SrPbZn2O2S2 (P3m1), -1.2% [11-20] uniaxial strain | r²SCAN+rVV10 | lattice constant a 3.856 Å | lattice constant c 11.90 Å | density 5.698 g/cm³ | mean distance to the nearest neighbour 2.144 Å | shortest distance from O to its first shell of neighbours 1.903 Å | longest distance from O to its first shell of neighbours 1.921 Å
La3B2C2As2 (C2/m) | GGA-PBEsol | volume 20.1 Å³ per atom
Co2Pt4AuPd (P4mm) | EAM (force field) | bulk modulus 230 GPa
Yb4P2O (I4/mmm) | HSE | volume 20.7 Å³ per atom
C14H8S2 (P21/c) | HSE06+D3 | shortest distance from S to its first shell of neighbours 1.712 Å | longest distance from S to its first shell of neighbours 1.718 Å
Ta4Ru3Co (I4/mmm) | SevenNet-0 (machine-learned potential) | bulk modulus 175 GPa
Zn2SnSe4 (I-4) | GGA-PBEsol | formation energy -0.50 eV per atom
Nb2Co3NiSi4 (P-4m2) | r²SCAN | volume 12.7 Å³ per atom
CsRb2I3Br6 (C2/m) | PBEsol+D3(BJ) | formation energy -1.51 eV per atom
MgSc2Fe (P4/mmm), -1% biaxial strain in the (001) plane | TM (remark: doubtful) | mean Fermi velocity 3.342 10⁵ m/s
antiperovskite Ti3InN, +2.4% (111) biaxial strain | r²SCAN | volume 15.0 Å³ per atom
CdBH5 (C2/c) | GLLB-SC | calculated band gap 3.95 eV
anatase hafnium(IV) oxide | DFT-LDA (remark: doubtful) | hole mass (harmonic mean over directions) 1.054 m_e
ordered NbS0.5Se0.5Te (P3m1), ordered, space group P3m1, 10% unlike pairs | rVV10 | density of states within about 0.4 eV of the Fermi level 0.729 states/eV per atom | energy relative to the P3m1 order with 0% unlike pairs -4.332 meV/atom
Mn3Al2B2 (Cmmm), alternating spin-up and spin-down (100) planes | GGA-PBEsol | density of states within about 0.4 eV of the Fermi level 0.686 states/eV per atom | largest spin moment on one atom 1.693 μB | energy relative to the ferromagnetic start 1.72 meV per Mn atom
CH4N2Se (Pmc21), at 3 GPa | HSE06+D3 | calculated band gap 3.75 eV
vanadium(II) selenide (VSe) (P63/mmc), ε_biax = +2% in the (0001) plane, all other strains zero | HSE (remark: not the ground state) | largest spin moment on one atom 2.760 μB | energy relative to the unstrained cell 8.811 meV/atom | mean in-plane stress, positive in tension 3.488 GPa
VMo3S7Se (Cm) | r²SCAN+D3(BJ) | formation energy -1.02 eV per atom
TaPt (Pm-3m) | PET-OMat-S (machine-learned potential) | volume 17.1 Å³ per atom
Pt3S4 (C2/m) | DFT-LDA (remark: doubtful: it includes the strain energy of another functional's geometry) | formation energy -0.31 eV per atom
titanium(III) oxybromide (TiOBr) (Pmmn) | BEEF-vdW | calculated band gap 0.00 eV; vs experiment: band gap = 1.65 eV (bulk)
KMnF2Cl2 (P4/mmm) | GGA-PBEsol | density of states within about 0.2 eV of the Fermi level 0.135 states/eV per atom | spin polarisation near the Fermi level 100 % | largest spin moment on one atom 3.295 μB
MoGeO4 (P-421m) | CHGNet 0.3.0 (machine-learned potential) | volume 11.0 Å³ per atom
C4H6 (C2/m) | r²SCAN+D3(BJ) (remark: doubtful) | volume 8.7 Å³ per atom
carbon dioxide (CO2) (P42/mnm), at 2 GPa | DFT-LDA | volume 11.0 Å³ per atom; vs experiment: CO2 (Pa-3) at ambient pressure: volume = 14.82 Å³/atom (150 K, diffraction)
Sn3Te (I-4) | PET-OMAD-S (machine-learned potential) | elastic constant C44 8.36 GPa | Poisson's ratio (Hill average) 0.424 | longitudinal speed of sound in a polycrystal 2.729 km/s | transverse speed of sound in a polycrystal 0.992 km/s | elastic Debye temperature 110.4 K
TiMo3V2N6 (P3m1) | PET-OMat-S (machine-learned potential) (remark: without LO-TO splitting) | highest zone-center phonon 590 cm⁻¹
K2ZrTaO6 (Fm-3m) | HSEsol | lowest optical phonon at the zone centre (negative if imaginary) 151.9 cm⁻¹
Cd2CoC10N4O8H14Cl4 (P-1) | PBEsol+SOC | magnetic moment 0.07 μB per atom
ordered Al0.8Ga0.2As (I-4) | vdW-DF3-opt1 (remark: doubtful) | electron effective mass 0.33 electron masses
Y5NiS4 (I4/m) | r²SCAN | calculated band gap 0.00 eV
Co2Pt2Ni3Al7 (P4/mmm) | r²SCAN | formation energy -0.72 eV per atom